First-principles data

According to DFT (PBE), orthorhombic HfTi₃O₈ (space group Immm) (ε_[010] = -0.75%, uniaxial) has a longest distance from O to its first shell of neighbours of 2.078 Å and a mean transverse strain of 0.109 %.
According to SevenNet-l3i5 (machine-learned potential), tetragonal LaBiGa₂O₆ (space group P4/mmm) has a volume of 12 Å³ per atom.
At the DFT (PBE) level, orthorhombic Ru₃Ag (space group Immm) shows a formation energy of 0.6 eV per atom.
At the DFT (PBEsol) level, trigonal Mg₈S₇Se (space group P3m1) (ε_[0001] = +0.5%, uniaxial) shows a mean transverse strain of -0.149 %.
According to DFT (r2SCAN), rhombohedral Ti₄Co₇Ge₃Si₃ (space group R3m) ((0001) biaxial strain, ε = -3%) has a mean in-plane stress, positive in tension of -14.64 GPa.
According to SevenNet-l3i5+D3(BJ) (machine-learned potential), wurtzite CdS (space group P6₃mc) ((101̄0) biaxial strain, ε = +1%) has an energy relative to the unstrained cell of 1.016 meV/atom and a mean in-plane stress, positive in tension of 0.646 GPa.
At the DFT (PBEsol) level, HfZrN2 (space group P-3m1) (-1.5% uniaxial strain along [11-20]) shows a density of states within about 0.2 eV of the Fermi level of 0.281 states/eV per atom.
According to DFT (r2SCAN), rhombohedral In₂Ga₃P₅ (space group R3m) has a hole mass (harmonic mean over directions) of 0.253 m_e.
According to DFT (PBE), In2Al5BN8 (space group P3m1) (at 3 GPa) has a volume of 11 Å³ per atom.
According to PET-OMat-S (machine-learned potential), chalcopyrite LiGaTe₂ has a shear modulus (Hill average) of 14.34 GPa, a Young's modulus (Hill average) of 36.51 GPa, an elastic constant C11 of 39.93 GPa, an elastic constant C12 of 18.69 GPa, an elastic constant C13 of 20.94 GPa and an elastic constant C33 of 40.12 GPa.
According to DFT (PBE), hcp Tm has a magnetic moment of 1.2 μB per atom. Measurements on it find a saturation moment per atom of 7.14 μB.
At the DFT (PBEsol) level, orthorhombic Ag₅Cl₃I₂ (space group Immm) ((001) biaxial strain, ε = +2%) shows an energy relative to the unstrained cell of 2.914 meV/atom and a mean in-plane stress, positive in tension of 1.042 GPa.
At the DFT (PBEsol) level, monoclinic Zn₃SeTe₂ (space group C2/m) shows a density of states within about 0.4 eV of the Fermi level of 0.308 states/eV per atom.
At the PET-OMat-S (machine-learned potential) level, Ga7AlBi8 (space group P-4m2) shows a formation energy of 0.1 eV per atom.
At the DFT (PBEsol) level, an atomically thin sheet of CrGeTe₃ (under an in-plane biaxial strain of -2.4%) (remark: doubtful: the k-mesh, or the interpolation on it, may be too coarse) shows a largest spin moment on one atom of 2.904 μB, an energy relative to the unstrained cell of 9.985 meV/atom and a mean in-plane stress, positive in tension of -1.354 N/m.
According to SevenNet-l3i5 (machine-learned potential), tetragonal CoFePd₃Ni₃ (space group P4̄m2) (remark: without LO-TO splitting) has a highest zone-center phonon of 241 cm⁻¹.
According to DFT (PBE), monoclinic SrNiSi₂O₆ (space group C2/c) has a magnetic moment of 0.2 μB per atom.
At the PBE+U level, BaSrGd4O8 (space group Pmc21) shows a lattice constant a of 3.513 Å, a lattice constant b of 12.28 Å and a lattice constant c of 10.43 Å.
At the rVV10 level, trigonal Ge₂V₂Te₅ (space group P3̄m1) ((0001) biaxial strain, ε = -1%) shows a density of states within about 0.2 eV of the Fermi level of 0.857 states/eV per atom, a spin polarisation near the Fermi level of 95.16 %, a largest spin moment on one atom of 2.015 μB, an energy relative to the unstrained cell of 1.427 meV/atom and a mean in-plane stress, positive in tension of -0.687 GPa.
According to DFT-LDA, tetragonal TeMoO₆ (space group P4mm) has a computed band gap of 0.2 eV.
According to WC, phenacite-type Ge₃N₄ ((0001) biaxial strain, ε = -2.4%) has a volume of 12 Å³ per atom.
According to DFT (PBEsol), rhombohedral PbCdSe₂ (space group R3̄m) has a lowest optical phonon at the zone centre (negative if imaginary) of 62.85 cm⁻¹.
According to DFT (PBEsol), rhombohedral CuRuSeTe (space group R3m) has a volume of 18 Å³ per atom.
According to DFT (PBE), rock-salt TiN (10 GPa) has a bulk modulus of 320 GPa. When TiN (Fm-3m) at ambient pressure is measured, the bulk modulus is 282 GPa (powder, radial X-ray diffraction in a diamond-anvil cell at 54.7 degrees).
According to DFT (PBEsol), rhombohedral Sc₃InN₄ (space group R3̄m) (ε_[0001] = -3%, uniaxial) has a lattice constant a of 3.228 Å, a lattice constant c of 30.17 Å, a density of 5.596 g/cm³, a mean distance to the nearest neighbour of 2.234 Å, a shortest distance from N to its first shell of neighbours of 2.214 Å and a longest distance from N to its first shell of neighbours of 2.290 Å.
At the MACE-MPA-0 (machine-learned potential) level, post-perovskite MgGeO3 (space group Cmcm) shows a volume of 9 Å³ per atom. In the lab, MgGeO3 (C2/c) shows a volume of 10.88 Å³/atom (293 K, diffraction).
According to DFT (PBE), Cu2Ag5In3 (space group Pm) (+1.5% biaxial strain in the (001) plane) has a lattice constant a of 6.751 Å, a lattice constant b of 3.179 Å, a lattice constant c of 9.256 Å, a density of 8.622 g/cm³, a mean distance to the nearest neighbour of 2.753 Å and a shortest distance from Ag to its first shell of neighbours of 2.687 Å.
According to DFT (r2SCAN), cubic Ag₃NbS₄ (space group P4̄3m) has a shear modulus (Hill average) of 11.67 GPa, a Young's modulus (Hill average) of 30.35 GPa, an elastic constant C11 of 55.77 GPa, an elastic constant C12 of 10.17 GPa and an elastic constant C44 of 7.19 GPa.
According to DFT (PBEsol), tetragonal GeSiO₄ (space group I4̄) (remark: doubtful) has a mean distance to the nearest neighbour of 1.661 Å.
At the DFT (r2SCAN) level, rhombohedral Al₂Se₃ (space group R3) ((0001) biaxial strain, ε = +0.75%) shows a computed band gap of 1.5 eV. In experiments on unstrained Al2Se3 (wurtzite, P63mc), the band gap is 3.1 eV (298 K).
At the HSE06@PBE level, Mo2SeTe3 (space group P3m1) (-1.5% biaxial strain in the (0001) plane) shows a computed band gap of 0.9 eV.
According to DFT (PBE), YScIn2N4 (space group Cm) has a volume of 13 Å³ per atom.